Computed values

Crystal, Symmetry, Case, Functional, Remark, Result, lab value
GeSiO4, Cmmm, "(010) surface, 6.2 Å thick layer", DFT (PBE), -, electron affinity 5.66 eV, -
BiMn, P63/mmc, -, DFT (PBE), -, energy of formation 0.21 eV per atom, formation enthalpy -19.61 kJ/mol (powder)
Ta2ScYO8, P2, "neutral point defect V(O) (next to 2 Ta and 1 Y), 24-atom cell, chemical potentials of the pure elements", MACE-MPA-0 (machine-learned potential), -, defect formation energy 6.28 eV, -
Al3As2P, Cc, -, WC, -, hole mass (harmonic mean over directions) 0.267 m_e, -
MoHfAs2, Imm2, "neutral point defect O(i), 36-atom cell, chemical potentials of the pure elements", DFT (r2SCAN), doubtful: it includes the strain energy of another functional's geometry, defect formation energy -2.17 eV, -
rock-salt TiN, Fm-3m, -, PW91, -, density of states within about 0.2 eV of the Fermi level 0.429 states/eV per atom; mean Fermi velocity 6.958 10⁵ m/s, -
tolbachite (CuCl2), C2/m, "2D slab, number of layers: 1", rSCAN, -, electron affinity 6.38 eV, -
MoWGe2, -, "(10-10)-oriented film, ≈8 Å thick, Ge → Si substitution at the outermost Ge sites", DFT-LDA, -, computed band gap 0.00 eV, -
ilmenite FeTiO3, R-3, "neutral point defect Fe(i), calculated in a cell of 40 atoms", hybrid DFT (HSE06), -, net spin moment of the cell 34 μB; largest spin moment on one atom 3.442 μB, -
KAgO2, P21/c, -, MACE-MPA-0 (machine-learned potential), -, lowest optical phonon at the zone centre (negative if imaginary) -34.32 cm⁻¹, -
Zr3HfCN3, I4mm, -, RPBE, doubtful: it includes the strain energy of another functional's geometry, energy of formation -1.58 eV per atom, -
HgMgSeTe, R3m, "(11-20) surface, 13.5 Å film", PBE0@PBE, -, electron affinity 3.81 eV, -
chalcopyrite AlCuSe2, -, "point defect Te(Se), sublattice concentration 1/16", DFT (r2SCAN), -, lattice constant a 5.626 Å; lattice constant c 11.09 Å; mean distance from the doped site to its 4 nearest neighbours 2.560 Å; change in volume per atom 1.590 %, -
LaB2C2, P4/mbm, -, DFT (PBEsol), -, density of states within about 0.4 eV of the Fermi level 0.191 states/eV per atom, -
SnGeTe2, Cm, -, DFT (PBEsol), -, lattice constant a 7.499 Å; lattice constant b 4.292 Å; lattice constant c 7.471 Å; density 6.535 g/cm³; mean distance to the nearest neighbour 2.919 Å; β of the conventional cell 109.3 °, -
KRbCl2, P4/mmm, "(110) surface, 6.3 Å thick layer", DFT-LDA, -, electron affinity 1.43 eV, -
Sn2GeSiO8, P-1, -, MACE-MPA-0+D3(BJ) (machine-learned potential), -, shear modulus (Hill average) 118.8 GPa; Young's modulus (Hill average) 300.2 GPa; highest zone-centre vibration of the computed cell 795.8 cm⁻¹; energy of mixing from Ge3SiO8 and Sn3SiO8 in the C2/m structure 14.66 meV/atom, -
BiSbSe2Te, -, 2D slab, PET-MAD-S 1.6 (machine-learned potential), -, energy of formation -0.26 eV per atom, -
TaYO4, P21, "neutral point defect Y(i), calculated in a cell of 24 atoms", DFT (r2SCAN), -, net spin moment of the cell 1 μB; largest spin moment on one atom 0.204 μB, -
TiPd2Ag, Pmmn, "(100) surface, 4.6 Å film", DFT (PBE), -, density of states within about 0.2 eV of the Fermi level 0.646 states/eV per atom, -
SnBiSbTe4, -, "neutral Te vacancy (next to 3 Sb and 3 Sn) in a sheet, 28-atom cell", PBE+D3, -, electron affinity 4.07 eV, -
CrAgS2, R3m, "(11-20) surface, 5.2 Å thick layer", DFT-LDA, -, computed band gap 0.00 eV, -
CoNiAl2, Pmc21, "(010) surface, 9.8 Å film", DFT (PBEsol), -, density of states within about 0.2 eV of the Fermi level 0.532 states/eV per atom, -
Ag3Sb, Pmmn, "(100) surface, 4.9 Å thick layer", DFT (PBE), -, surface energy 0.49 J/m², -
Al2NP, R3m, "(11-20) surface, 5.2 Å thick layer", DFT-LDA, -, computed band gap 0.74 eV, -
Al5P3As2, -, "(100)-oriented film, ~8 Å thick ({110} of the parent cubic lattice), outermost As replaced by N", DFT (PBEsol), -, electron affinity 3.98 eV, -
tetragonal rutile SnO2, -, "(100) surface, 11.9 Å thick layer", SevenNet-0 (machine-learned potential), -, surface energy 1.03 J/m², -
Mo2WTaP4, Pmm2, biaxially strained by -0.8% in the ordered crystal's own (001) plane, r2SCAN+rVV10, -, density of states within about 0.4 eV of the Fermi level 0.352 states/eV per atom, -
Tl3AsSe2S, Cm, "(010) surface, 4.8 Å film", DFT (PBE), -, computed smallest direct gap 1.955 eV, -
VTiO4, I-4m2, -, CHGNet 0.3.0 (machine-learned potential), -, elastic constant C11 182.9 GPa; elastic constant C12 212.8 GPa; elastic constant C13 119.0 GPa; elastic constant C33 153.8 GPa; elastic constant C44 27.34 GPa, -
NiSi, -, "(001) film, about 11 Å thick, with Ti for the outermost Ni", DFT (PBEsol), -, mean distance to the nearest neighbour 2.282 Å; height between the outermost atoms 10.08 Å; distance from a replaced site to the nearest atom of the rest of the film 2.516 Å, -
galena (PbS), Fm-3m, "(110) surface, 8.5 Å film", hybrid DFT (HSE06), -, computed band gap 2.11 eV, "bulk PbS (galena, Fm-3m): band gap 0.4 eV"